Computed values

Within r2SCAN+D3(BJ), a neutral Ti-on-Sc antisite (site 3 of 3) in Sc5Ti3N8 [R-3m] (32-atom cell, from the pure elements) is found to have a formation enthalpy of 0.75 eV. Within r2SCAN+SOC, neutral Ga_V in VCuGa₂ [P4/mmm, #123] (32 atoms/cell) is found to have a DOS within ~0.4 eV of E_F of 0.429 states/eV per atom. Neutral V_Ta (site 2 of 3) in Ta₅Nb₆Pd [Immm, #71] (24 atoms/cell) was studied in HSEsol, where its DOS within ~0.4 eV of E_F equals 0.829 states/eV per atom. YInO₃ [Pnma, #62] was studied in PBEsol, where its cell volume per atom equals 12.8 Å³ per atom. Experimentally, YInO3 (P63cm) has a volume of 13.86 Å³/atom (diffraction). Within PBEsol, Zn_In in Ag₅In [R3m, #160] (1/4 substitution) (remark: doubtful) is found to have a substitutional energy of -0.29 eV. MgScCu2 [P63/mmc] was studied in r²SCAN, where its cell length a equals 4.404 angstrom, its c-axis length equals 7.879 angstrom, its crystallographic density D_x equals 4.927 g/cm³, its mean nearest-neighbour distance equals 2.586 angstrom and its minimum atomic pair distance r_min equals 2.508 angstrom. Within HSE03, the (100) surface of IrIn [C2/m] (12.0 Å film) is found to have a DOS within ~0.2 eV of E_F of 0.444 states/eV per atom. Mg₂Sc₂Ag₃ [R3̄m, #166] was studied in vdW-DF, where its DOS within ~0.2 eV of E_F equals 0.560 states/eV per atom. A (100)-oriented surface of NiSbAs [Pmn2₁, #31] (9.3 Å thick film) was studied in SCAN+rVV10 (remark: doubtful: it includes the strain energy of another functional's geometry), where its surface formation energy equals 1.21 J/m^2. Within PBEsol, Hf substituting for In (site 2 of 3) in Pt3In2 [P63/mmc] (1 in 16) is found to have a DOS within ~0.4 eV of E_F of 0.243 states/eV per atom. Within r2SCAN+rVV10, neutral V_Se (next to 1 Sn and 2 Ti) in TiSn₂PtSe₈ [P2/m, #10] (24 atoms/cell) is found to have a DOS within ~0.4 eV of E_F of 0.168 states/eV per atom. C_N (site 1 of 2) in Ti₂NbMo₃N₆ [R3, #146] (1/24 substitution) was studied in PET-OMat-S (machine-learned potential), where its substitutional energy equals 1.43 eV.